First-principles data

SevenNet-0 (machine-learned potential) gives rhombohedral B₄AlNAs₄ (space group R3m) (remark: without LO-TO splitting) a highest-frequency Γ mode without LO–TO splitting of 916 1/cm.
DFT (PBEsol) predicts that fluorite-type cobalt disilicide (uniaxial [111] strain of -1%) (remark: without LO-TO splitting) has a highest-frequency Γ mode without LO–TO splitting of 353 1/cm.
DFT (PBEsol) predicts that c-titanium disulfide (remark: without LO-TO splitting) has a highest-frequency Γ mode without LO–TO splitting of 381 1/cm.
DFT (PBEsol) gives wurtzite gallium nitride (space group P6₃mc) (uniaxial [0001] strain of -1.5%) (remark: without LO-TO splitting) a highest-frequency Γ mode without LO–TO splitting of 693 1/cm. In the lab, unstrained GaN (P63mc) shows a highest zone-centre phonon of 692 cm⁻¹ (300 K, inelastic x-ray scattering).
MACE-MPA-0 (machine-learned potential) gives monoclinic HfNbSiGeO₈ (space group Cm) (remark: without LO-TO splitting) a highest-frequency Γ mode without LO–TO splitting of 721 1/cm.
MACE-MPA-0 (machine-learned potential) gives orthorhombic AuIn₂Sb₂ (space group Aea2) (remark: without LO-TO splitting) a highest-frequency Γ mode without LO–TO splitting of 123 1/cm.
SevenNet-0 (machine-learned potential) predicts that trigonal RbLiSO (space group P3m1) (remark: without LO-TO splitting) has a highest-frequency Γ mode without LO–TO splitting of 833 1/cm.
PET-OMat-S (machine-learned potential) predicts that trigonal Ni₄Cu₃In₇ (space group P3m1) (remark: without LO-TO splitting) has a highest-frequency Γ mode without LO–TO splitting of 264 1/cm.
MACE-MPA-0 (machine-learned potential) predicts that NaLiNbO2 (space group P3m1) (remark: without LO-TO splitting) has a highest-frequency Γ mode without LO–TO splitting of 479 1/cm.
PBE+D3 gives Ag4In2SnSb (space group Pmm2) (remark: without LO-TO splitting) a highest-frequency Γ mode without LO–TO splitting of 155 1/cm.
r2SCAN meta-GGA predicts that monoclinic In₂AlGaP₃As (space group Cm) (remark: without LO-TO splitting) has a highest-frequency Γ mode without LO–TO splitting of 423 1/cm.
DFT (PBE) predicts that 2H-copper gallium oxide (remark: without LO-TO splitting) has a highest-frequency Γ mode without LO–TO splitting of 717 1/cm. In the lab, CuGaO2 (rhombohedral delafossite, R-3m) shows a highest zone-centre phonon of 729 cm⁻¹ (Raman spectroscopy).
MACE-MPA-0 (machine-learned potential) predicts that tetragonal KLaCr₂O₆ (space group P4/mmm) (remark: without LO-TO splitting) has a highest-frequency Γ mode without LO–TO splitting of 429 1/cm.
non-SCC DFTB (tight binding) gives SiO2 (space group I41/amd) (-2.4% uniaxial strain along [100]) (remark: without LO-TO splitting) a highest-frequency Γ mode without LO–TO splitting of 1130 1/cm. Measurements on unstrained SiO2 (P42/mnm) find a highest zone-centre phonon of 966.2 cm⁻¹ (Raman).
PBE+D3(BJ) predicts that tetragonal zinc selenide (space group P4/nmm) ((001) biaxial strain, ε_∥ = +3%, ε_⊥ = 0) (remark: without LO-TO splitting) has a highest-frequency Γ mode without LO–TO splitting of 230 1/cm. In the lab, unstrained ZnSe (zinc blende, F-43m) shows a highest zone-centre phonon of 205 cm⁻¹ (powder, 300 K, Raman scattering).
PET-MAD-S 1.6 (machine-learned potential) predicts that monoclinic SnGeSb₄Se₈ (space group Cm) (remark: without LO-TO splitting) has a highest-frequency Γ mode without LO–TO splitting of 216 1/cm.
SevenNet-l3i5 (machine-learned potential) predicts that rhombohedral ScAlSiO (space group R3̄m) (remark: without LO-TO splitting) has a highest-frequency Γ mode without LO–TO splitting of 714 1/cm.
SevenNet-0 (machine-learned potential) gives cubic magnesium phosphide (space group Pn3̄m) (biaxially strained by +1.5% in the (111) plane) (remark: without LO-TO splitting) a highest-frequency Γ mode without LO–TO splitting of 317 1/cm.
DFT (PBE) gives tetragonal Rb₂Sn₂O₅ (space group P4/mmm) (remark: without LO-TO splitting) a highest-frequency Γ mode without LO–TO splitting of 652 1/cm.
DFT (PBE) predicts that tetragonal ordered Sc₀.₆In₀.₄N (space group I4/mmm) (biaxially strained by +1% in the (001) plane) (remark: without LO-TO splitting) has a highest-frequency Γ mode without LO–TO splitting of 617 1/cm.
PET-MAD-S 1.6 (machine-learned potential) gives monoclinic HfTiRu₂O₈ (space group P2/m) (remark: without LO-TO splitting) a highest-frequency Γ mode without LO–TO splitting of 770 1/cm.
PET-OMat-S+D3(BJ) (machine-learned potential) gives Al5PAs4 (space group I-4) (-4.5% biaxial strain in the (001) plane, other dimensions held) (remark: without LO-TO splitting) a highest-frequency Γ mode without LO–TO splitting of 476 1/cm.
PBE+D3(BJ) gives monoclinic ordered Hf₀.₅Zr₀.₅S₂ (space group P2/m) (in the HfTiS₄ lattice) (remark: without LO-TO splitting) a highest-frequency Γ mode without LO–TO splitting of 352 1/cm.
PET-OMAD-S (machine-learned potential) gives 2H-gallium arsenide (biaxially strained by +0.75% in the (0001) plane) (remark: without LO-TO splitting) a highest-frequency Γ mode without LO–TO splitting of 250 1/cm. As measured, GaAs (P63mc) has a highest zone-centre phonon of 267 cm⁻¹ (nanostructure, Raman scattering at room temperature).